Simulation summary

monoclinic Na<sub>2</sub>LiTaO<sub>4</sub> in Cm
functional: SevenNet-l3i5 (machine-learned potential)
volume: 11.8 Å³ per atom

rhombohedral PtSe in R3m
functional: HSE06
volume: 18.9 Å³ per atom

tetragonal SrIr<sub>2</sub>In<sub>2</sub> in I4/mmm
functional: HSEsol
volume: 21.8 Å³ per atom

orthorhombic AuGa<sub>2</sub> in Ibam
functional: HSE06
volume: 18.0 Å³ per atom
expt.: AuGa2 (Fm-3m): volume 18.57 Å³/atom (diffraction)

cubic Co<sub>5</sub>In<sub>3</sub> in Im-3m
functional: r²SCAN
volume: 14.1 Å³ per atom

CrB-type YCo in Cmcm
functional: PBEsol
volume: 19.2 Å³ per atom

cubic Ba<sub>2</sub>ScAsS<sub>6</sub> in Fm-3m
functional: r²SCAN
volume: 23.7 Å³ per atom

tetragonal TaPt in P4/nmm
functional: PET-OMat-S (machine-learned potential)
volume: 17.0 Å³ per atom

tetragonal ScGaAlN<sub>3</sub> in I4mm
functional: LDA
volume: 9.5 Å³ per atom

monoclinic Cs<sub>2</sub>SiGeH<sub>6</sub> in Pm
functional: MACE-MPA-0+D3(BJ) (machine-learned potential)
remark: doubtful: it relaxed to a cell whose proportions differ from the given one's by over 8%
volume: 19.9 Å³ per atom

trigonal SrCaZn<sub>2</sub>Sn<sub>2</sub> in P3m1
functional: r²SCAN
remark: doubtful: it relaxed to a cell whose proportions differ from the given one's by over 8%
volume: 26.6 Å³ per atom

cubic beryllium oxide in F-43m
functional: r²SCAN
volume: 6.9 Å³ per atom
expt.: BeO (P63mc): volume 6.90 Å³/atom (diffraction)

tetragonal HfVSn in I4/mmm
functional: PET-MAD-S 1.6 (machine-learned potential)
volume: 19.3 Å³ per atom

rhombohedral KNaBa<sub>2</sub>Br<sub>6</sub> in R3, (0001)-plane biaxial strain: +1.5%
functional: r²SCAN
volume: 39.9 Å³ per atom

Cd4S2SeTe in I-42m
functional: Stillinger-Weber (force field)
volume: 27.7 Å³ per atom

InSiS3 in P-31m, -0.5% biaxial strain in the (0001) plane
functional: r2SCAN+D3(BJ)
volume: 21.6 Å³ per atom

CaFe2S4 in I4/m
functional: PBEsol
volume: 18.9 Å³ per atom

HfZr4S3Se7 in P3m1
functional: rVV10
volume: 25.1 Å³ per atom

hexagonal Sr<sub>2</sub>NiCuSb<sub>2</sub> in P-6m2
functional: HISS
volume: 25.7 Å³ per atom

Au2Al in P-62m
functional: EAM (force field)
remark: doubtful: it relaxed to a cell whose proportions differ from the given one's by over 8%
volume: 17.2 Å³ per atom

rhombohedral LaH<sub>2</sub>Br in R-3m
functional: r2SCAN+rVV10
volume: 18.6 Å³ per atom

tetragonal Ba<sub>2</sub>PdAgC in P4/mmm
functional: r²SCAN
volume: 27.1 Å³ per atom

ScRhPtAu in Pmmm
functional: r2SCAN+SOC
volume: 15.9 Å³ per atom

tetragonal Mo<sub>2</sub>TiC<sub>3</sub> in I4/mmm
functional: r²SCAN
volume: 10.3 Å³ per atom

trigonal Sc<sub>3</sub>MoSn<sub>2</sub>N<sub>2</sub> in P3m1
functional: PBEsol
volume: 15.8 Å³ per atom

tetragonal Rb<sub>2</sub>HfBrI<sub>5</sub> in I4mm
functional: r2SCAN+SOC
volume: 42.7 Å³ per atom

orthorhombic In<sub>4</sub>GaP<sub>4</sub>Bi in Imm2
functional: PBEsol
volume: 26.4 Å³ per atom

orthorhombic RuAl<sub>2</sub> in Pnma
functional: PBEsol
volume: 13.8 Å³ per atom

cubic CaMnCr<sub>4</sub>Se<sub>8</sub> in F-43m, uniaxially strained by +0.5% along [111]
functional: HSE06
volume: 23.1 Å³ per atom

rhombohedral CaGeF<sub>6</sub> in R-3
functional: r²SCAN
volume: 14.3 Å³ per atom

cubic CsPbF3 in Pm-3m
functional: MS-PBEl
volume: 23.7 Å³ per atom
expt.: volume 22.12 Å³/atom (diffraction)

tetragonal RhCu<sub>2</sub>Mg<sub>3</sub> in P4/mmm
functional: MACE-MPA-0 (machine-learned potential)
volume: 15.5 Å³ per atom